Computed values

calcite-type BO3Sc in R-3c, +1.2% biaxial strain in the (0001) plane / PBE / unit-cell edge length a: 4.848 angstrom / unit-cell parameter c: 15.26 angstrom / mass density: 3.328 g cm⁻³ / avg. NN distance rNN: 1.544 angstrom / minimum distance from B to its nearest neighbors: 1.392 angstrom / longest B bond length in the first coordination shell: 1.392 angstrom; vs experiment: unstrained BO3Sc (R-3c): a = 4.754, c = 15.277 Å (powder, X-ray diffraction at ambient conditions); unstrained BO3Sc (calcite type, R-3c): density 3.45 g/cm³
ClPZr in P3m1, +2.4% biaxial strain in the (0001) plane / LDA / atomic volume: 22.8 Å^3/atom
S in Pm-3m / SCAN / electronic DOS in a window of about ±0.2 eV centered on the Fermi energy: 0.442 states/eV per atom / mean magnitude of the group velocity on the Fermi surface: 15.30 10⁵ m/s
C14 Laves phase Fe2Ti in P63/mmc, +1% uniaxial strain along [11-20] / PBEsol / unit-cell edge length a: 4.634 angstrom / unit-cell parameter c: 7.607 angstrom / mass density: 7.443 g cm⁻³ / avg. NN distance rNN: 2.422 angstrom / minimum distance from Fe to its nearest neighbors: 2.257 angstrom / longest Fe bond length in the first coordination shell: 2.400 angstrom; vs experiment: unstrained Fe2Ti (MgZn2 type (C14), P63/mmc): a = 4.76, c = 7.831 Å (X-ray diffraction)